DFT results

Formula  Symmetry  Theory  Remark  Formation enthalpy [eV atom⁻¹]  experiment
Cd3PBi  Cmme  RPBE  -  0.11  -
AsCrSY  P4/nmm, no. 129  DFT (PBEsol)  -  -0.93  -
Sn6Pb2SSe5Te2  Pm  DFT (PBEsol)  -  -0.41  -
F$_{11}$Hf$_{2}$MnTl  C2/m, no. 12  PBE+U  -  -3.66  -
Ge$_{4}$Ni$_{3}$Pd  Pm, no. 6  LAK  doubtful: it includes the strain energy of another functional's geometry  -0.17  -
AlMgNaS$_{3}$  C2/c, no. 15  DFT (PBEsol)  -  -1.08  -
In2ScAlO6  P-6m2  r2SCAN meta-GGA  -  -2.64  -
K2BrI  P4/mmm  RPBE  -  -1.57  -
HfZr3O8  R-3m  DFT (PBEsol)  doubtful: it includes the strain energy of another functional's geometry  -3.54  -
TiAl5  P-3m1  PET-MAD-S 1.6 (machine-learned potential)  -  -0.06  -
AsPZn$_{3}$  Cmme, no. 67  DFT (PBEsol)  -  0.04  -
Sn$_{3}$Zr$_{5}$  P6$_{3}$/mcm, no. 193  DFT (PBEsol)  -  -0.65  formation enthalpy = -569.6 kJ/mol (direct synthesis calorimetry)
GaNbSe2Te2  P-6m2  r²SCAN+D3(BJ)  -  -0.31  -
Cu$_{2}$Ni  Immm, no. 71  DFT-LDA  -  0.01  -
AlGaO$_{6}$Sc$_{2}$  P$\bar{6}$m2, no. 187  TPSS  doubtful: it includes the strain energy of another functional's geometry  -3.05  -
Al$_{4}$InN$_{8}$Sc$_{3}$  R$\bar{3}$m, no. 166  DFT (PBE)  -  -1.19  -
rocksalt niobium monocarbide  -  DFT (PBE)  -  -0.64  formation enthalpy = -138.9 kJ/mol (298 K)
AlAsGaP  Cm, no. 8  r2SCAN meta-GGA  -  -0.58  -
S$_{3}$SeSn$_{2}$  P3m1, no. 156  rVV10  -  -0.44  -
Ga$_{4}$Li$_{4}$SSe$_{7}$  P3m1, no. 156  PBE+D3(BJ)  -  -0.55  -
TaGe2  Fddd  DFT (PBEsol)  -  -0.28  -
Y2Cr5Mn  R3m  DFT (PBE)  -  0.28  -
Al$_{2}$Se$_{2}$Te  R3m, no. 160  r²SCAN+D3(BJ)  doubtful: it includes the strain energy of another functional's geometry  -0.70  -
CuSnS2  P4mm  rev-vdW-DF2  -  -0.28  -